{"formula": "Pt₂SnHfSe₈", "sg": "P2/m", "case": "under uniaxial strain of -2.4% in the [100] direction", "xc": "r2SCAN+D3(BJ)", "energy relative to the unstrained cell [meV/atom]": 4.356, "uniaxial stress, positive in tension [GPa]": -2.414}
{"formula": "rock-salt strontium monoselenide", "case": "-3.6% biaxial strain parallel to (001)", "xc": "GGA-PBEsol", "volume [Å³ per atom]": 27.9, "observed": "unstrained SrSe (Fm-3m): volume = 30.23 Å³/atom (diffraction)"}
{"formula": "In₄ZnCdO₈", "sg": "R3m", "xc": "HSE", "volume [Å³ per atom]": 13.2}
{"formula": "defect chalcopyrite mercury gallium sulfide", "sg": "I4̄", "xc": "r²SCAN", "density [g/cm³]": 4.857, "mean distance to the nearest neighbour [Å]": 2.327, "lattice constant a [Å]": 5.586, "lattice constant c [Å]": 10.26, "mean distance from the Hg site to its 4 nearest neighbours [Å]": 2.564, "observed": "density = 5 g/cm³ (defect chalcopyrite), a = 5.507, c = 10.23 Å (defect chalcopyrite, 298 K)"}
{"formula": "V₂ZrS₄Se₂", "sg": "P3̄m1", "xc": "rVV10", "remark": "without LO-TO splitting", "top optical phonon [cm⁻¹]": 361}
{"formula": "PtTa₅", "sg": "Cmmm", "xc": "HSE", "energy of formation [eV per atom]": -0.28}
{"formula": "wolframite-type indium orthovanadate", "sg": "P2/c", "case": "-1.5% biaxial strain parallel to (100)", "xc": "GGA-PBEsol", "static permittivity": 36.7}
{"formula": "LuBa₂PO₆", "sg": "Fm3̄m", "case": "+1.6% biaxial strain parallel to (001)", "xc": "r²SCAN", "static permittivity": 24.6}